## argutite (germanium oxide)
GGA-PBE results
C33: 495.3 GPa
C44: 130.1 GPa
isotropic Poisson ratio (VRH): 0.248
polycrystalline longitudinal sound velocity: 7.839 km s⁻¹
vt (polycrystal): 4.537 km s⁻¹
elastic-constant Debye temperature TD: 701.7 K
measured: C33 = 599.4 GPa (single crystal, ultrasonics), C44 = 161.5 GPa (single crystal, ultrasonics), Poisson's ratio = 0.26 (tetragonal), longitudinal speed of sound = 8.56 km/s (rutile, 293 K, Hill average of single-crystal elastic constants, ultrasonic pulse), transverse speed of sound = 4.9 km/s (rutile, 298 K), Debye temperature = 870 K (tetragonal)